Simulation summary

With AK13, we obtain for Sn3P4 (space group P-43m) a direction-averaged optical dielectric constant of 9.919, a mean long-wavelength refractive index of 3.149 and a linear birefringence (e-ray index minus o-ray index) of 0.000.
Calculations on Ni₅Ag (space group P4/mmm) with LDA yield a net magnetization of 0.45 μ_B/atom.
Calculations on WPtCu (space group P4/nmm) with WC yield a lowest zone-centre optic mode frequency (negative when imaginary) of 58.32 1/cm.
Calculations on Ca2LaNbO6 (space group R3) (at 8 GPa) with PBEsol yield a cell volume per atom of 13.3 Å³ per atom.
With r²SCAN, we obtain for InAl₂BP₄ (space group R3m) (at p = 4 GPa) a cell volume per atom of 18.7 Å³ per atom.
Calculations on TaV₂Ru₃Co₃Pt₃ (space group P1̄) with LDA (remark: doubtful: it includes the strain energy of another functional's geometry) yield an E_mix (ref. VRuCoPt and TaRuCoPt, both Pmmm) of 12.94 meV/atom.
Calculations on TiVMo2N2 (space group Imm2) with r²SCAN yield a calculated bandgap of 0.00 eV.
Calculations on GeSiO4 (space group Cmmm) (+4.5% shear strain between [001] and [100]) with r²SCAN yield an elastic strain energy of 12.58 meV/atom and a shear stress σ_s of 10.46 GPa.
Calculations on magnesium germanium nitride (space group R3̄m) (-1% (101̄0) biaxial strain) with PBEsol on HSE06 bands+SOC yield a 300 K electron mobility averaged over x, y and z of 407.1 cm2/V·s, an average electron mobility in the strained plane at 300 K of 356.2 cm2/V·s and an electron mobility μ_e normal to the strain plane at 300 K of 508.8 cm2/V·s.
With PET-OMat-S+D3(BJ) (machine-learned potential), we obtain for ZnGa₂Se₃S (space group Cm) a ΔH_f of -0.67 eV per atom.
With PBEsol, we obtain for yttrium fluoroselenide (space group P6̄m2) a lowest zone-centre optic mode frequency (negative when imaginary) of 150.0 1/cm, an isotropic average of the lattice thermal conductivity tensor at 300 K of 8.317 W/m-K, a phonon thermal conductivity perpendicular to the c-axis at 300 K of 8.394 W/m-K, a c-axis component of the lattice thermal conductivity tensor at 300 K of 8.163 W/m-K, an isotropic average of the lattice thermal conductivity tensor at 300 K in the absence of isotopic disorder of 8.579 W/m-K and a direction-averaged optical dielectric constant of 6.829.
With r²SCAN, we obtain for Zn3SSe2 (space group I-4m2) (+0.8% biaxial strain in the (001) plane) an elastic strain energy of 0.663 meV/atom and an average in-plane stress (σ_xx + σ_yy)/2 (tensile > 0) of 0.689 GPa.
As measured, NbN (P-6m2) has a volume of 10.44 Å³/atom (diffraction). Calculations on WC-type niobium nitride with PBEsol yield a cell volume per atom of 10.7 Å³ per atom.
Calculations on W2Co3Cu (space group R-3m) with PBEsol yield a speed of sound (shear waves, polycrystal) of 3.162 km s⁻¹ and a θ_D^el of 460.9 K.
Calculations on phosphorus trifluoride (space group Ama2) (at p = 0.5 GPa) with HSE06+D3(BJ) yield a calculated bandgap of 7.24 eV.
Calculations on B2 CoGa (space group Pm-3m) (at 6 GPa) with PBEsol yield a bulk modulus of 230 GPa.